{"formula": "wurtzite MgS", "sg": "P63mc", "case": "started as wurtzite", "xc": "DFT-r2SCAN", "volumetric mass density [g/cm³]": 2.063, "average nearest-neighbor distance ⟨d_NN⟩ [Å]": 2.450, "a [Å]": 4.028, "unit cell dimension c [Å]": 6.456, "minimum distance from Mg to any other atom [Å]": 2.450, "experiment": "MgS (Fm-3m): density = 2.7 g/cm³"}
{"formula": "BaNiGe2", "sg": "Cmcm, no. 63", "case": "on the lattice of CaNiGe2", "xc": "DFT-r2SCAN", "incompressibility [GPa]": 143}
{"formula": "Fe2MnB2", "sg": "P4/mbm, no. 127", "xc": "DFT-PBEsol", "elastic stiffness c44 [GPa]": 212.9, "Poisson's ratio from the Hill-averaged bulk and shear moduli": 0.265, "speed of sound (longitudinal, polycrystalline) [km s⁻¹]": 7.635, "aggregate shear-wave velocity V_S [km s⁻¹]": 4.319, "θ_D from the mean sound velocity [K]": 704.0}
{"formula": "YZrNO2", "sg": "I2_12_12_1, no. 24", "case": "at 4 GPa", "xc": "mBJ", "computed E_g^dir [eV]": 3.643}
{"formula": "Zn8Sn", "sg": "I4/mmm", "case": "on the lattice of Cu8Sn", "xc": "DFT-r2SCAN", "average nearest-neighbor distance ⟨d_NN⟩ [Å]": 2.495, "⟨d⟩ from the Zn site to its 12 NNs [Å]": 2.604}
{"formula": "C5H13Cl3N2Mn", "sg": "P2_1, no. 4", "xc": "HSE06+D3", "magnetic moment [μB per atom]": 0.21}
{"formula": "Ga5N2As2Sb", "sg": "Cm", "xc": "DFT-PBEsol", "density of states N(E) averaged over approximately E_F ± 0.2 eV [states/eV per atom]": 0.110}
{"formula": "VHg", "sg": "R-3m, no. 166", "xc": "LDA+SOC", "remark": "not the ground state", "density of states N(E) averaged over approximately E_F ± 0.2 eV [states/eV per atom]": 1.443, "maximum local spin moment [μB]": 0.001}
{"formula": "LiMgPdSn", "sg": "P4_222, no. 93", "xc": "PET-OMat-S (machine-learned potential)", "arithmetic mean of the Voigt and Reuss shear moduli [GPa]": 28.75, "VRH Young's modulus [GPa]": 74.83, "frequency of the highest optical mode at Γ in the computed cell [cm-1]": 372.9, "energy per atom referenced to the F-43m atomic arrangement [meV atom⁻¹]": 63.14, "Poisson's ratio from the Hill-averaged bulk and shear moduli": 0.301}
{"formula": "Co7Al2", "sg": "P-3m1", "case": "no spin", "xc": "DFT-PBEsol", "mean atomic volume [Å3/atom]": 10.6}
{"formula": "Rb2NbSeCl5", "sg": "I4mm, no. 107", "xc": "DFT-HSE06", "a [Å]": 7.244, "unit cell dimension c [Å]": 10.50, "volumetric mass density [g/cm³]": 3.136, "average nearest-neighbor distance ⟨d_NN⟩ [Å]": 2.675}
{"formula": "HfTiNi2Ge4", "sg": "P4mm", "xc": "DFT-HSE06", "minimum optical phonon frequency ω_min at the Γ point (imaginary modes negative) [cm-1]": 89.22}
{"formula": "nickel ditelluride (NiTe2)", "sg": "P6_3/mmc, no. 194", "xc": "r2SCAN+rVV10", "mean atomic volume [Å3/atom]": 23.8, "experiment": "NiTe2 (P-3m1): volume = 22.94 Å³/atom (diffraction)"}
{"formula": "ScPtAu2", "sg": "P4/mmm, no. 123", "case": "on the lattice of ScPtPd2", "xc": "r2SCAN+SOC", "density of states N(E) averaged over approximately E_F ± 0.2 eV [states/eV per atom]": 0.756}
{"formula": "ordered CrTa0.5Nb0.5C2", "sg": "P2/m, no. 10", "xc": "r2SCAN+rVV10", "formation energy from the elements [eV per atom]": -0.34}
{"formula": "RuRh2In3", "sg": "P4/mmm, no. 123", "xc": "DFT-r2SCAN", "mean atomic volume [Å3/atom]": 16.5}
{"formula": "Ga4N3F3", "sg": "Cm", "xc": "DFT-r2SCAN", "effective mass of electrons [m_e]": 0.20}
{"formula": "Gd2Co2B3C", "sg": "P1, no. 1", "case": "at 1.5 GPa", "xc": "DFT-PBEsol", "density of states N(E) averaged over approximately E_F ± 0.2 eV [states/eV per atom]": 0.616, "spin polarisation near the Fermi level [%]": -4.79, "maximum local spin moment [μB]": 6.935}
{"formula": "Ta2Ge", "sg": "I4/mmm, no. 139", "xc": "r2SCAN+SOC", "density of states N(E) averaged over approximately E_F ± 0.2 eV [states/eV per atom]": 0.401, "⟨v_F⟩ [10⁵ m/s]": 5.644}
{"formula": "Ag2ZnSiSSe3", "sg": "Cm, no. 8", "case": "Cm order with 67% unlike pairs", "xc": "DFT-HSE06", "computed electronic band gap [eV]": 1.57}
{"formula": "ordered SnPtS1.5Se2.5", "sg": "Pm, no. 6", "case": "on the lattice of Ti2Pt2S3Se5", "xc": "DFT-HSE06", "E_onset (α = 10 μm⁻¹) [eV]": 2.039, "spectral reflectance at 589 nm [%]": 43.97, "RI at 589 nm": 4.846, "extinction coefficient k at 589 nm": 0.649, "RI at 193 nm": 2.567, "extinction coefficient k at 193 nm": 1.951}
{"formula": "A15 Zr3Au", "sg": "Pm-3n, no. 223", "case": "+3% biaxial strain in the (111) plane", "xc": "DFT-PBEsol", "computed electronic band gap [eV]": 0.00, "experiment": "unstrained Zr3Au (Pm-3n): band gap = 0 eV (a metal, no gap)"}
{"formula": "BTO (BaTiO3)", "sg": "Pm-3m, no. 221", "case": "on the lattice of BaTaO3", "xc": "DFT-PBEsol", "Poisson's ratio from the Hill-averaged bulk and shear moduli": 0.205, "speed of sound (longitudinal, polycrystalline) [km s⁻¹]": 6.586, "aggregate shear-wave velocity V_S [km s⁻¹]": 4.012, "θ_D from the mean sound velocity [K]": 553.9, "experiment": "unstrained BaTiO3 (P4mm): Poisson's ratio = 0.34 (296 K), longitudinal speed of sound = 5.3 km/s (piezoelectric transducer material), transverse speed of sound = 3.16 km/s (ceramic, poled, 90° cut to poling axis)"}
{"formula": "Rb2PbF2I4", "sg": "I4/mmm, no. 139", "xc": "DFT-PBEsol", "remark": "doubtful: the gap is so narrow that the bands may be inverted", "directional harmonic mean hole mass ⟨1/m_h*⟩⁻¹ [m_e]": 0.725}
{"formula": "Cd6S2Se3Te", "sg": "Cm", "xc": "MACE-MPA-0 (machine-learned potential)", "arithmetic mean of the Voigt and Reuss shear moduli [GPa]": 13.65, "VRH Young's modulus [GPa]": 36.84, "Poisson's ratio from the Hill-averaged bulk and shear moduli": 0.349, "speed of sound (longitudinal, polycrystalline) [km s⁻¹]": 3.400, "aggregate shear-wave velocity V_S [km s⁻¹]": 1.637, "θ_D from the mean sound velocity [K]": 176.4}
{"formula": "MnIrNiAl", "sg": "Pmmm", "xc": "DFT-r2SCAN", "remark": "doubtful: it relaxed to a cell whose proportions differ from the given one's by over 8%", "orbital contribution to the magnetic moment of the most magnetic element [μB]": 0.018, "Poisson's ratio from the Hill-averaged bulk and shear moduli": 0.290, "speed of sound (longitudinal, polycrystalline) [km s⁻¹]": 5.558, "aggregate shear-wave velocity V_S [km s⁻¹]": 3.023, "θ_D from the mean sound velocity [K]": 426.6}
{"formula": "CaSbAsO6", "sg": "P312, no. 149", "xc": "DFT-r2SCAN", "formation energy from the elements [eV per atom]": -2.04}
{"formula": "ordered Cd0.25Zn0.75Se0.25Te0.75", "sg": "Amm2, no. 38", "xc": "Stillinger-Weber (force field)", "minimum optical phonon frequency ω_min at the Γ point (imaginary modes negative) [cm-1]": 65.73}
{"formula": "Cd2PtSn", "sg": "Cmc21", "xc": "TM", "density of states N(E) averaged over approximately E_F ± 0.2 eV [states/eV per atom]": 0.358}
{"formula": "MnFePt2Ni4", "sg": "Pmm2, no. 25", "case": "-0.8% biaxial strain in the (001) plane", "xc": "DFT-PBEsol", "mean atomic volume [Å3/atom]": 12.0}
{"formula": "In4N2PSb", "sg": "R3m, no. 160", "xc": "vdW-DF-C09", "computed electronic band gap [eV]": 0.00}
{"formula": "BaSi7P10", "sg": "P1, no. 1", "case": "+1.6% biaxial strain in the (001) plane, other dimensions held", "xc": "DFT-HSE06", "average nearest-neighbor distance ⟨d_NN⟩ [Å]": 2.300, "shortest P–X distance (X in the first shell) [Å]": 2.193, "maximum first-shell P–neighbour separation r_max [Å]": 2.326}